| crystal | symmetry | system | experimental value | functional | remark | result |
|---|---|---|---|---|---|---|
| NiTe | Cmcm | - | NiTe (P63/mmc): volume 18.45 Å³/atom (diffraction) | GGA-PBEsol | - | V/N 17.7 Å^3/atom |
| ZnBeO2 | I-42d | - | - | GGA-PBEsol | - | effective mass of electrons 0.36 m_e |
| AlGaO3 | R32 | at the lattice parameters of InAlO3 | - | MACE-MPA-0 (machine-learned potential) | - | elastic stiffness constant C44 40.85 GPa; polycrystalline Poisson's ratio ν (Hill average) 0.271; longitudinal wave velocity of the polycrystalline aggregate 6.411 km/s; isotropic aggregate VS 3.593 km/s; Debye temperature (elastic) 537.9 K |
| AlScO3 | C2/c | - | - | GGA-PBE | - | orientationally averaged effective hole mass (harmonic average) 0.937 m_e; relative energy E_rel (reference: R-3c structure) -0.05 meV per atom |
| MnP-type NiSi | Pnma | at 10 GPa | - | GGA-PBE | - | N(E) within ~0.2 eV of EF 0.255 states/eV per atom |
| ZrAl2CaO6 | R32 | - | - | SevenNet-0 (machine-learned potential) | - | formation energy -3.07 eV atom⁻¹ |
| Al2NiCo | Pmn21 | - | - | GGA-PBEsol | - | N(E) within ~0.2 eV of EF 0.648 states/eV per atom |
| Pt6RhIr | P-6m2 | - | - | r²SCAN+SOC | - | N(E) within ~0.2 eV of EF 1.556 states/eV per atom |
| defect chalcopyrite Ga2CdSe4 | - | under biaxial strain of +4.5% in the (001) plane | - | LDA | - | orientationally averaged effective hole mass (harmonic average) 0.283 m_e; energy difference ΔE with respect to the unstrained lattice 12.70 meV per atom; mean in-plane stress σ∥ (positive = tensile) 1.741 GPa |
| PbZrO3 | Amm2 | +0.5% biaxial strain in the (010) plane | - | PW91 | - | calculated E_gap 2.71 eV |
| Na4SeSO8 | F222 | -3.6% [100] uniaxial strain, lateral dimensions fixed | - | r²SCAN | doubtful | orientationally averaged effective hole mass (harmonic average) 4.353 m_e |
| cubic AlLaO3 | - | -1% uniaxial strain parallel to [001] | unstrained AlLaO3 (Pm-3m): volume 11.11 Å³/atom (diffraction) | GGA-PBEsol | - | V/N 10.6 Å^3/atom |
| Al2In4N3Sb3 | Cm | - | - | GGA-PBEsol | doubtful: it includes the strain energy of another functional's geometry | formation energy -0.06 eV atom⁻¹ |
| PdPtMg2 | Fm-3m | - | - | WC | - | N(E) within ~0.2 eV of EF 0.367 states/eV per atom; avg. Fermi velocity vF 7.745 10⁵ m/s |
| PtIrRuW | Pmm2 | - | - | PW91 | doubtful: it includes the strain energy of another functional's geometry | formation energy -0.18 eV atom⁻¹ |
| HfSnS2Se2 | P3m1 | -2.25% uniaxial strain along [11-20], other dimensions held | - | r²SCAN+D3(BJ) | - | energy difference ΔE with respect to the unstrained lattice 5.256 meV per atom; stress along the uniaxial loading direction (positive for tension) -3.144 GPa |
| Pb2RbI5 | I4/mcm | - | - | PET-MAD-S 1.6 (machine-learned potential) | - | elastic stiffness constant C44 7.68 GPa |
| Mo4SeTe7 | Pm | +0.5% uniaxial strain along [100] | - | PBE+D3(BJ) | - | lattice parameter along the a axis 6.344 Å; b 3.418 Å; unit-cell parameter c 13.15 Å; mass per unit volume 7.944 g/cm3; mean nearest-neighbour distance 2.677 Å; minimum first-shell distance around Se 2.516 Å |
| SnGaLu | Imma | 4.5 GPa | - | WC | - | N(E) within ~0.2 eV of EF 0.444 states/eV per atom |
| AuPtCs2O6 | Fm-3m | - | - | SevenNet-l3i5 (machine-learned potential) | - | elastic stiffness constant C11 2.78 GPa; elastic stiffness constant C12 90.29 GPa; elastic stiffness constant C44 40.21 GPa |
| face-centered cubic Ir | - | - | - | rSCAN | - | N(E) within ~0.2 eV of EF 0.875 states/eV per atom; avg. Fermi velocity vF 8.273 10⁵ m/s |
| GeZrO3 | Amm2 | - | - | GGA-PBE | - | orientationally averaged effective hole mass (harmonic average) 0.863 m_e |
| AlLuO3 | R32 | at the lattice parameters of InAlO3 | - | GGA-PBE | - | mean nearest-neighbour distance 1.993 Å; average of the 6 shortest interatomic distances from the Lu site 2.201 Å |
| chalcopyrite InAgSe2 | - | under biaxial strain of -2% in the (001) plane | unstrained InAgSe2 (I-42d): highest zone-centre phonon 219 cm⁻¹ (single crystal, polarised far-infrared reflectivity at room temperature) | LDA | without LO-TO splitting | highest phonon wavenumber at q = 0 (without LO–TO splitting) 216 cm⁻¹ |